DFT results

hexagonal close-packed magnesium; vdW-DF2; C13: 21.38 GPa; C33: 62.94 GPa; C44: 19.86 GPa; intraband plasma frequency ω_p (isotropic average): 8.069 eV; intraband plasma energy for polarisation parallel to the basal plane: 7.745 eV; c-axis Drude plasma frequency: 8.682 eV [lab value: C13 = 20.8 GPa (single crystal), C33 = 61.7 GPa (experimental value quoted from the AIP Handbook), C44 = 16.4 GPa (hcp, single crystal)]
wurtzite cadmium telluride; DFT (PBE); C13: 22.40 GPa; C33: 61.86 GPa; C44: 11.01 GPa; polycrystalline Poisson's ratio ν (Hill average): 0.335; longitudinal wave speed c_L in a polycrystal: 3.085 km s⁻¹; polycrystalline transverse sound velocity: 1.538 km s⁻¹ [lab value: CdTe (zincblende, F-43m): Poisson's ratio = 0.41, longitudinal speed of sound = 3.35 km/s, transverse speed of sound = 1.7 km/s (300 K)]
In2GaAsSb2 [P3m1]; DFT (r2SCAN) (remark: doubtful); C13: 26.73 GPa; C33: 99.67 GPa; C44: 24.16 GPa
LiGaSe2 [I-42d]; DFT (PBE); C13: 30.65 GPa; C33: 52.34 GPa; C44: 26.81 GPa; polycrystalline Poisson's ratio ν (Hill average): 0.285; longitudinal wave speed c_L in a polycrystal: 3.850 km s⁻¹; polycrystalline transverse sound velocity: 2.111 km s⁻¹
La2SSe2 [P-6m2]; DFT (PBE); C13: 12.44 GPa; C33: 109.2 GPa; C44: 5.72 GPa; polycrystalline Poisson's ratio ν (Hill average): 0.397; longitudinal wave speed c_L in a polycrystal: 3.729 km s⁻¹; polycrystalline transverse sound velocity: 1.539 km s⁻¹
ZrNbCN [P4/mmm]; rev-vdW-DF2; C13: 100.4 GPa; C33: 664.7 GPa; C44: 152.1 GPa; polycrystalline Poisson's ratio ν (Hill average): 0.228; longitudinal wave speed c_L in a polycrystal: 8.303 km s⁻¹; polycrystalline transverse sound velocity: 4.926 km s⁻¹
InAlO3 [R3c]; DFT (PBEsol); C13: 92.35 GPa; C33: 251.0 GPa; C44: 93.60 GPa
MgCd3S2Se2 [P3m1]; DFT (PBEsol); C13: 39.48 GPa; C33: 87.61 GPa; C44: 13.91 GPa; polycrystalline Poisson's ratio ν (Hill average): 0.366; longitudinal wave speed c_L in a polycrystal: 4.039 km s⁻¹; polycrystalline transverse sound velocity: 1.858 km s⁻¹
D022 tantalum trialuminide [I4/mmm]; DFT (PBE); C13: 56.10 GPa; C33: 276.0 GPa; C44: 103.5 GPa; polycrystalline Poisson's ratio ν (Hill average): 0.189; longitudinal wave speed c_L in a polycrystal: 6.298 km s⁻¹; polycrystalline transverse sound velocity: 3.901 km s⁻¹
ScInN2 [R-3m]; DFT-LDA; C13: 112.1 GPa; C33: 376.6 GPa; C44: 90.06 GPa
Tl2ClBr [P4mm]; DFT-LDA; C13: 31.98 GPa; C33: 59.67 GPa; C44: 17.62 GPa; polycrystalline Poisson's ratio ν (Hill average): 0.328; longitudinal wave speed c_L in a polycrystal: 2.764 km s⁻¹; polycrystalline transverse sound velocity: 1.400 km s⁻¹
indium monosulfide [P63/mmc]; PBE+D3(BJ); C13: 14.14 GPa; C33: 40.72 GPa; C44: 10.31 GPa; polycrystalline Poisson's ratio ν (Hill average): 0.273
Al2AsSb [R3m]; DFT (PBEsol); C13: 33.09 GPa; C33: 120.0 GPa; C44: 29.00 GPa
wurtzite aluminum phosphide [P63mc]; DFT (PBE); C13: 40.87 GPa; C33: 169.0 GPa; C44: 37.64 GPa; polycrystalline Poisson's ratio ν (Hill average): 0.267; Vickers hardness H_V from an empirical formula: 6.894 GPa; longitudinal wave speed c_L in a polycrystal: 7.891 km s⁻¹ [lab value: AlP (zincblende, F-43m): Knoop hardness = 500 kgf/mm²]
In2SeS [R3m]; DFT-LDA; C13: 21.63 GPa; C33: 52.15 GPa; C44: 16.34 GPa
YAlN2 [R-3m]; DFT (PBEsol); C13: 97.39 GPa; C33: 419.3 GPa; C44: 107.8 GPa; polycrystalline Poisson's ratio ν (Hill average): 0.282; longitudinal wave speed c_L in a polycrystal: 7.934 km s⁻¹; polycrystalline transverse sound velocity: 4.373 km s⁻¹